{"formula": "hexagonal K₃Bi", "sg": "No. 194", "case": "under an applied pressure of 1 GPa", "xc": "DFT (LDA)", "volume per atom [Å3/atom]": 38.7, "measured": "K3Bi (P63/mmc) at ambient pressure: volume = 45.17 Å³/atom (diffraction)"}
{"formula": "Mn₃Co₅", "sg": "No. 25", "case": "under biaxial strain of +3% in the (001) plane", "xc": "PET-OMat-S (machine-learned potential)", "volume per atom [Å3/atom]": 11.0}
{"formula": "NbSi₂O₆", "sg": "No. 162", "case": "+1.5% [0001] uniaxial strain", "xc": "SCAN+rVV10", "volume per atom [Å3/atom]": 9.1}
{"formula": "FePd₃", "sg": "No. 123", "xc": "EAM (force field)", "volume per atom [Å3/atom]": 14.0}
{"formula": "Sc₂MnAlO₆", "sg": "No. 146", "xc": "SevenNet-l3i5 (machine-learned potential)", "volume per atom [Å3/atom]": 10.7}
{"formula": "Mg₂SnSe₄", "sg": "No. 36", "xc": "DFT (PBEsol)", "volume per atom [Å3/atom]": 23.2}
{"formula": "WS₂", "sg": "No. 187", "case": "under an applied pressure of 2 GPa", "xc": "rev-vdW-DF2", "volume per atom [Å3/atom]": 17.8, "measured": "WS2 (R3m) at ambient pressure: volume = 17.74 Å³/atom (diffraction)"}
{"formula": "AuBiS2", "sg": "R-3m", "xc": "PET-OMat-S (machine-learned potential)", "volume per atom [Å3/atom]": 22.1}